Calculated properties

We ran SOGGA on RaPtBr6 (space group R-3m) and found that its hole effective mass (harmonic mean over directions) is 1.171 m₀.

When Cu4Hg4As3P (space group I4mm, #107) is calculated with LDA, the calculated energy gap is 0.00 eV.

When Ni2CuPt3Nb6 (space group C2/m, #12) is calculated with r2SCAN, the mean Ni–neighbor distance (12 nearest neighbors) is 2.782 angstrom and the mean Cu–neighbor distance (12 nearest neighbors) is 2.793 angstrom.

When ZnAgNiY (space group R3m, #160) is calculated with PBEsol, the bulk modulus B is 90 GPa.

We ran r2SCAN on Cu2Al3 (space group P-3m1) (+1% uniaxial strain along [11-20]) and found that its atomic volume is 14.6 Å^3/atom.

We ran MACE-MPA-0 (machine-learned potential) on Ca2MgN2 (space group C2/m) (+1% biaxial strain in the (001) plane, other dimensions held) (remark: without LO-TO splitting) and found that its highest optical phonon frequency at Γ is 514 cm⁻¹.

We ran PBEsol on In3AlAs4 (space group Amm2) and found that its minimum optical phonon frequency ω_min at the Γ point (imaginary modes negative) is 40.73 cm⁻¹, its average κL at 300 K is 13.94 W/(m K) and its Tr(κL)/3 at 300 K with zero isotopic mass variance is 13.96 W/(m K).

When CdZn3Mg2S2Se4 (space group P1, #1) is calculated with HSE06, the calculated direct gap Eg,dir is 2.854 eV.

When Si5C3Ge2 (space group I-4m2, #119) is calculated with HISS, the bulk modulus B is 156 GPa.

We ran SevenNet-l3i5 (machine-learned potential) on Y3SiC (space group Pm-3m) (on the lattice of Sc3SiC) (remark: without LO-TO splitting) and found that its highest optical phonon frequency at Γ is 645 cm⁻¹.

We ran HISS on Al2Ga2As2PSb (space group P2, #3) and found that its empirically predicted hardness HV is 7.226 GPa, its polycrystalline longitudinal sound velocity is 5.655 km s⁻¹, its aggregate shear-wave velocity VS is 3.295 km s⁻¹ and its Debye temperature from elastic constants is 380.7 K.

We ran r2SCAN on V2Mg3O8 (space group Cmce, #64) ((001) in-plane biaxial strain of +1%) and found that its minimum optical phonon frequency ω_min at the Γ point (imaginary modes negative) is 144.8 cm⁻¹, its average high-frequency dielectric constant is 3.544 and its directionally averaged long-wavelength refractive index is 1.883.

When 1T-TaSe2 (+2% strain applied along the [1-100] axis) is calculated with HSE06+D3(BJ), the N(E) within ~0.2 eV of EF is 0.395 states/eV per atom, the average electron speed at the Fermi level is 6.796 10⁵ m/s, the ΔE vs. the undeformed cell is 4.077 meV per atom and the applied uniaxial stress (σ > 0 for tension) is 3.221 GPa.

When Pd5FeCo2 (space group I4/mmm, #139) is calculated with LDA, the calculated energy gap is 0.00 eV.

We ran rigid-ion Morse (force field) on ZnO ((10-10) in-plane biaxial strain of -2.4%) and found that its atomic volume is 11.4 Å^3/atom. As measured, unstrained ZnO (P63mc) has a volume of 11.80 Å³/atom (diffraction).

We ran PET-MAD-S 1.6 (machine-learned potential) on MgRbSb (space group P4/nmm, #129) and found that its elastic modulus C44 is 11.21 GPa, its polycrystalline Poisson's ratio ν (Hill average) is 0.227, its polycrystalline longitudinal sound velocity is 3.337 km s⁻¹, its aggregate shear-wave velocity VS is 1.982 km s⁻¹ and its Debye temperature from elastic constants is 202.1 K.